Computed values

At the DFT (PBE) level, oldhamite (calcium sulfide) shows an atomic volume of 23.4 Å³ per atom. When CaS (Fm-3m) is measured, the volume is 23.03 Å³/atom (diffraction).
At the MACE-MPA-0 (machine-learned potential) level, Li2SrTaNbO7 [I4mm] (uniaxial [001] strain of -3%) shows an atomic volume of 12.2 Å³ per atom.
According to DFT (PBE), Mo6PbSe4S4 [P-1] ((001) biaxial strain, ε = +1%) has an atomic volume of 20.8 Å³ per atom.
At the DFT (PBE) level, Rb2WCl6 [Fm-3m] shows an atomic volume of 29.5 Å³ per atom. Experimentally, Rb2WCl6 (Fm-3m) has a volume of 27.42 Å³/atom (293 K, diffraction).